WC run on Mg2SeTe in R-3m finished: average electron effective mass = 0.24 m₀
r2SCAN meta-GGA run on CsF6GaSn in P1, triclinic, -1.2% strain applied along the [001] axis (remark: doubtful; without LO-TO splitting) finished: highest phonon wavenumber at q = 0 (without LO–TO splitting) = 569 cm^-1
mBJ run on AlNbO6PbSr in F-43m, cubic (remark: doubtful) finished: directional harmonic mean hole mass ⟨1/mh*⟩⁻¹ = 1.052 m₀
DFT (PBEsol) run on CSiZr2 in Pmc21, orthorhombic finished: DOS within ~0.2 eV of EF = 0.250 states/eV per atom, GH = 91.60 GPa, Hill Young's modulus EH = 235.2 GPa, Voigt-Reuss-Hill Poisson ratio ν_VRH = 0.284, polycrystalline longitudinal elastic wave velocity vl = 6.859 km/s, polycrystalline transverse sound velocity = 3.769 km/s
mTASK run on ordered Cs0.5Rb0.5ZnI3 in Cm, monoclinic (remark: doubtful) finished: directional harmonic mean hole mass ⟨1/mh*⟩⁻¹ = 1.104 m₀
TPSS run on Ag2FrRbTe2 in P-3m1, trigonal, pressure: 1.5 GPa finished: calculated bandgap energy = 0.63 eV
r2SCAN+rVV10 run on InGaAl3Sb5 in R3m finished: heat of formation = -0.21 eV atom⁻¹
r2SCAN meta-GGA run on ZrRuGa in Imma finished: heat of formation = -0.58 eV atom⁻¹
HSE06+D3(BJ) run on magnesium hexafluoroantimonate in P-1, triclinic finished: GH = 15.87 GPa, Hill Young's modulus EH = 37.30 GPa, frequency of the highest optical mode at Γ in the computed cell = 725.0 cm^-1, Voigt-Reuss-Hill Poisson ratio ν_VRH = 0.175
PET-MAD-S 1.6 (machine-learned potential) run on MgPb2SnTe4 in P2/m finished: GH = 22.06 GPa, Hill Young's modulus EH = 56.13 GPa, Voigt-Reuss-Hill Poisson ratio ν_VRH = 0.272, polycrystalline longitudinal elastic wave velocity vl = 3.203 km/s, polycrystalline transverse sound velocity = 1.792 km/s, Debye temperature derived from elastic moduli = 186.6 K
HSE06 hybrid DFT run on LaMo2N6Y in Pm, monoclinic finished: frequency of the highest optical mode at Γ in the computed cell = 981.1 cm^-1
r2SCAN meta-GGA run on antiperovskite AlCSc3 finished: GH = 90.11 GPa, Hill Young's modulus EH = 210.4 GPa, C11 = 233.3 GPa, C12 = 41.64 GPa, C44 = 86.49 GPa, Voigt-Reuss-Hill Poisson ratio ν_VRH = 0.168
DFT-LDA run on gallium(II) sulfide in R-3m, rhombohedral finished: average volume per atom = 20.7 Å^3/atom; vs measured: GaS (P63/mmc): volume = 21.57 Å³/atom (diffraction)
PET-OMAD-S (machine-learned potential) run on ordered LiGaS1.5Se0.5 in C2, monoclinic finished: average volume per atom = 20.5 Å^3/atom
PET-MAD-S 1.6 (machine-learned potential) run on ordered Cs0.5Rb0.5KS in P4mm, tetragonal finished: C44 = 5.15 GPa, Voigt-Reuss-Hill Poisson ratio ν_VRH = 0.319, polycrystalline longitudinal elastic wave velocity vl = 3.079 km/s, polycrystalline transverse sound velocity = 1.587 km/s, Debye temperature derived from elastic moduli = 162.1 K
optB88-vdW run on ordered In0.8Ga0.2As0.6Sb0.4 in R3m, rhombohedral (remark: without LO-TO splitting) finished: highest phonon wavenumber at q = 0 (without LO–TO splitting) = 207 cm^-1
r2SCAN meta-GGA run on AgBaIn2Zn in I4mm, tetragonal, fixed BaMg2AgZn cell finished: nearest-neighbor distance averaged over all atoms = 2.941 Å, average of the 4 shortest interatomic distances from the In site = 2.887 Å
HSE06 hybrid DFT run on Pd4TiW in P4/mmm, tetragonal finished: calculated bandgap energy = 0.00 eV
PET-MAD-S 1.6+D3(BJ) (machine-learned potential) run on AsPTe3 in Cm finished: heat of formation = 0.06 eV atom⁻¹
r2SCAN meta-GGA run on Si2C3 in I-4m2, at 5 GPa finished: lowest zone-center optical phonon frequency (negative if imaginary) = 234.4 cm^-1, average lattice thermal conductivity at 300 K = 93.71 W/m·K, phonon thermal conductivity perpendicular to the c-axis at 300 K = 101.6 W/m·K, directionally averaged lattice thermal conductivity at 300 K without isotope scattering = 100.7 W/m·K
r2SCAN meta-GGA run on F6MgPd in R-3, rhombohedral finished: average volume per atom = 12.0 Å^3/atom; vs measured: volume = 12.06 Å³/atom (diffraction)
MACE-MPA-0 (machine-learned potential) run on ZrIrCoAl in F-43m finished: lowest zone-center optical phonon frequency (negative if imaginary) = 157.8 cm^-1
DFT-LDA run on ordered PtSSe0.5Te0.5 in P1, triclinic finished: DOS within ~0.4 eV of EF = 0.277 states/eV per atom
r2SCAN+rVV10 run on CdSn3O4 in Pmm2, on the lattice of MgSn3O4 (remark: without LO-TO splitting) finished: highest phonon wavenumber at q = 0 (without LO–TO splitting) = 525 cm^-1
HSE06+BSE run on Be2N3P in Cmc21, orthorhombic, pressure: 2.5 GPa finished: refractive index n at 589 nm with electron-hole interaction = 2.148
r2SCAN+SOC run on Cs4CdHgBr2 in Amm2 finished: DOS within ~0.4 eV of EF = 0.396 states/eV per atom, energy relative to the composition-weighted average of Cs2HgBr and Cs2CdBr in their Cmcm forms = -4.429 meV per atom
r2SCAN+rVV10 run on In5GaP4Sb2 in P3m1 finished: average volume per atom = 27.4 Å^3/atom
HSE06 hybrid DFT run on tricopper arsenide in Pm-3m, cubic finished: average volume per atom = 24.2 Å^3/atom; vs measured: Cu3As (P-3c1): volume = 13.48 Å³/atom (diffraction)
r2SCAN+D3(BJ) run on PtSe3TaTe in Cm, monoclinic finished: shortest center-to-vertex distance in the Ta coordination polyhedron = 2.447 Å, longest Ta bond length in the first coordination shell = 3.083 Å
r2SCAN meta-GGA run on Al5As4In2P3 in R3m, rhombohedral (remark: without LO-TO splitting) finished: highest phonon wavenumber at q = 0 (without LO–TO splitting) = 456 cm^-1
WC run on N2SiSr in I-42d, tetragonal finished: directional harmonic mean hole mass ⟨1/mh*⟩⁻¹ = 1.318 m₀
HSE06 hybrid DFT run on AgCdGaSSe2 in P1, triclinic, fixed MgAgGaSe2S cell finished: calculated Eg^dir = 1.198 eV